Calculated properties

Crystal  Space group  Case  Method  Result  experiment
rhombohedral Al6C3N2  R-3m  -  r2SCAN meta-GGA  magnetization M 0.00 μB per atom  -
monoclinic Ta4Cu3O12  C2/m  -  r²SCAN+U  magnetization M 0.00 μB per atom  -
tetragonal Pd2Ni13Ta5  I4/mmm  -  r2SCAN meta-GGA  G-modulus 100 GPa; Young's modulus of elasticity 263 GPa  -
orthorhombic Ac7BaSb5Te2Se  Pmmm  -  r²SCAN+rVV10  volume per atom 38.0 Å³/atom  -
CoPt3  R-3m  -  r2SCAN meta-GGA  density ρ 18.53 g/cm³; energy relative to the most stable decomposition products 54 meV/atom; cohesive energy of the solid 5.52 eV/atom; density of states at the Fermi level 0.92 per eV per atom  -
tetragonal SnAl2CdAs4  I-4  -  r²SCAN+rVV10  density ρ 4.84 g/cm³; energy relative to the most stable decomposition products 13 meV/atom; cohesive energy of the solid 3.45 eV/atom  -
rhombohedral Bi11Te10Se4Cl6  R-3m  -  r²SCAN+rVV10  formation energy from the elements -0.54 eV/atom  -
tetragonal InS (indium monosulfide)  I4/mcm  -  HSEsol  computed smallest direct band-gap energy Eg,dir 0.46 eV; computed E_gap with SO coupling 0.44 eV; density ρ 4.99 g/cm³; energy relative to the most stable decomposition products 131 meV/atom  InS (orthorhombic, Pnnm): smallest direct gap 2.58 eV (single crystal, 10 K, optical absorption), density 5.2 g/cm³ (298 K); InS (β, orthorhombic, Pnnm): band gap 2.07 eV (indirect)
monoclinic Hf5O9S  P2_1/c  -  HSE06 hybrid DFT  computed bandgap energy 3.28 eV  -
Fr2Au  P-3m1  -  r²SCAN+rVV10  magnetization M 0.00 μB per atom  -
monoclinic NbTaSrBaO7  Cm  -  r2SCAN meta-GGA  volume per atom 14.4 Å³/atom  -
monoclinic ordered In0.2Al0.8N  P2_1  -  r2SCAN meta-GGA  magnetization M 0.00 μB per atom  -
Li31MnO8Cl16  P4mm  -  r2SCAN meta-GGA  volume per atom 13.6 Å³/atom  -
tetragonal Sn5PbPd3  P4/nmm  (001)-oriented surface  r2SCAN meta-GGA  vacuum work function 4.07 eV  -
rhombohedral BiOCl (bismuth chloride oxide)  R-3m  -  r²SCAN+rVV10  formation energy from the elements -1.34 eV/atom  BiOCl (tetragonal, P4/nmm): formation enthalpy -366.9 kJ/mol (298 K)
orthorhombic NiMg2O3  Immm  -  HSE06 hybrid DFT  formation energy from the elements -2.37 eV/atom  -